First-principles data

[r2SCAN] antiperovskite Ca3GeN: maximum local moment m_max = 0.30 μB, saturation magnetic polarisation Js = 0.06 T, spin polarization ratio at the Fermi energy (absolute value) = 45 %, energy of the lowest non-ferromagnetic order relative to the ferromagnetic state = 8 meV per magnetic atom
[r2SCAN] Fe3Ge [Fm-3m]: maximum local moment m_max = 2.71 μB, saturation magnetic polarisation Js = 1.76 T, spin polarization ratio at the Fermi energy (absolute value) = 46 %, energy of the lowest non-ferromagnetic order relative to the ferromagnetic state = 96 meV per magnetic atom; vs experimental value: saturation moment per atom 1.323 μB (saturation magnetisation); Fe3Ge (Pm-3m): ordered moment 2.2 μB (for Fe, by magnetisation measurements)
[r2SCAN] L12 TiCo3: modulus of rigidity = 65 GPa, E-modulus = 177 GPa
[HSE06] Ca4Nb2O9 [P2_1/c] (remark: without LO-TO splitting): highest phonon wavenumber at q = 0 (without LO–TO splitting) = 815 cm⁻¹
[AMSET without the carriers' screening of phonons (r²SCAN's bands fitted to HSE06's, with spin-orbit coupling)] MgSb4Te7 [P-3m1]: relative contribution of polar optical phonons to hole scattering in the pure crystal at 900 K = 91 %, thermoelectric power factor (PF) anisotropy ratio, best/worst axis, with hole doping optimized for the best axis (AMSET, T = 900 K) = 6.8, (S²σ)_max for hole doping along the highest-PF axis (AMSET, T = 900 K) = 8.8 μW/(cm K²), hole conductivity σp from AMSET (10¹⁹ holes/cm³, 900 K) = 76 S/cm, hole mobility at p = 10¹⁹ cm⁻³ and 900 K (AMSET) = 22 cm2/V·s
[r2SCAN] Ta3Al [Pm-3n]: atomic volume = 17 Å^3/atom
[HSE06] SrCa2O3 [P-3m1]: calculated direct gap Eg^dir = 5.32 eV, mass density = 4.02 g/cm³, energy above the convex hull of competing phases = 24 meV/atom
[the Boltzmann equation for a metal (r²SCAN, scaled by Ziman's formula, with PBEsol's spin-orbit correction)] La4Ir3Ge [Pmm2]: r2SCAN Ziman electron-phonon resistivity at 77 K, SOC-corrected where applicable = 15.95 μΩ-cm
[strained cells' levels (r²SCAN, without spin-orbit coupling)] Cu2SiTe3 [Cc]: electron deformation potential = 4.5 eV
[r²SCAN+D4] TiS5 [Cmcm] (remark: only rough, in a semimetal): ratio of the second-largest to the largest principal plasma energy = 0.60
[r²SCAN+rVV10 with independent particles and HSE06's gap, at long wavelengths] InSbBr6 [C2]: independent-particle birefringence Δn in the long-wavelength limit = 0.049, long-wavelength refractive index (IPA) = 2.21
[DD-r²SCANH] LiMgBN2 [I-4m2]: calculated band gap Eg = 5.2 eV
[a calculation of effective masses (r²SCAN on HSE06's structure, without spin-orbit coupling)] Hf2ZrN4 [Cmcm]: electron DOS mass = 0.62 mₑ, DOS effective mass md* for holes = 1.40 mₑ, avg. mh* = 0.91 mₑ, closest approach in energy of the next band to the lowest conduction band in the vicinity of the CBM = 0.70 eV, electron effective mass in the lightest direction = 0.32 mₑ, electron effective mass in the heaviest direction = 0.53 mₑ
[r2SCAN] cubic KClO4 [F-43m]: magnetization M = 0.0 μ_B/atom
[r2SCAN] TbAu2Si2 [I4/mmm]: ratio of the second-largest to the largest principal plasma energy = 1, flat-surface absorptance averaged over the solar spectrum = 45 %, visible light transmission (VLT) at 200 nm film thickness = 0.00 %, plasmonic figure of merit −ε′/ε″ at 555 nm = 0.00, reflectance (555 nm) = 49 %, 555 nm reflectivity contrast between light polarizations = 1 points
[phonons alone in r²SCAN, at 300 K] Dy2Pd2In [P4/mbm]: electron MFP at room temperature from r²SCAN = 6.2 nm